DFT results

KMnVS3 (space group Cmcm) by r²SCAN => mean atomic volume 21.2 Å3/atom
SrZrRuO6 (space group P-31c) by r²SCAN => mean atomic volume 14.5 Å3/atom
RaFeCl4 (space group I4122, #98) by r2SCAN+U+rVV10 => mean atomic volume 33.8 Å3/atom
Sr2ZrPt4Ga3 (space group P-4m2) by r²SCAN => mean atomic volume 20.4 Å3/atom
Ti3Ta2Mo (space group P-1, #2) by r²SCAN => mean atomic volume 17.1 Å3/atom
W2CoPt8 (space group C2/m, #12) by r²SCAN => mean atomic volume 15.0 Å3/atom
Rb2KGaCl6 (space group P-3m1, #164) by r2SCAN+rVV10 => mean atomic volume 32.0 Å3/atom
LaZn3As3 (space group P63/mmc, #194) by r²SCAN => mean atomic volume 22.5 Å3/atom; vs measured: LaZn3As3 (Pnma): volume = 21.41 Å³/atom (296 K, diffraction)
Cu2SbTe2 (space group P63/mmc) by r2SCAN+rVV10 => mean atomic volume 22.6 Å3/atom
PbVO2(SeO3)F (space group Pbca) by r²SCAN => mean atomic volume 14.5 Å3/atom; vs measured: volume = 14.46 Å³/atom (293 K, diffraction)
Pt3In2Ga2 (space group C2/m, #12) by r²SCAN => mean atomic volume 17.9 Å3/atom
K4GeO4 (space group P21/c, #14) by r²SCAN => mean atomic volume 18.5 Å3/atom; vs measured: volume = 18.23 Å³/atom (diffraction)
V2Cr8Fe (space group C2/m, #12) by r²SCAN => mean atomic volume 12.8 Å3/atom
RhSn4 (space group I41/acd, #142) by r²SCAN => mean atomic volume 23.2 Å3/atom
Ti4Mo3Cu (space group Pmmm) by r²SCAN => mean atomic volume 15.3 Å3/atom
orthorhombic TiNiSi (space group Pnma, #62) by r²SCAN => mean atomic volume 13.0 Å3/atom; vs measured: volume = 13.19 Å³/atom (diffraction)